Simulation summary

* cubic ordered Ga0.25Al0.75As in P-43m: r²SCAN volume 23 A^3/atom
* PbSe0.622S0.378 in Fm-3m, random alloy: r²SCAN+rVV10 volume 28 A^3/atom
* Pt0.857Mo0.143S2 in P-3m1, random alloy: r²SCAN+rVV10 volume 19 A^3/atom
* (Ta0.75Ti0.25)2GaC in P63/mmc, random alloy: r²SCAN volume 14 A^3/atom
* In0.733La0.267Te in Fm-3m, random alloy: r²SCAN+rVV10 volume 33 A^3/atom
* RhAlIn (76.7% In) in Pm-3m, random alloy: r²SCAN volume 16 A^3/atom
* Sr2MgI6 in C2/m: r²SCAN+rVV10 volume 42 A^3/atom
* HfSe1.875S1.125 in P21/m, random alloy: r²SCAN+rVV10 volume 23 A^3/atom
* Mg0.104Zn0.896Se in P63mc, random alloy: r²SCAN+rVV10 volume 23 A^3/atom
* trigonal ordered CdTe0.5Se0.5 in P3m1: r²SCAN+rVV10 volume 31 A^3/atom
* hexagonal NbLiO2 in P63/mmc: r²SCAN volume 10 A^3/atom; vs expt.: volume 9.66 Å³/atom (diffraction)
* (Si0.25Ge0.75)2ON2 in Cmc21, random alloy: r²SCAN volume 13 A^3/atom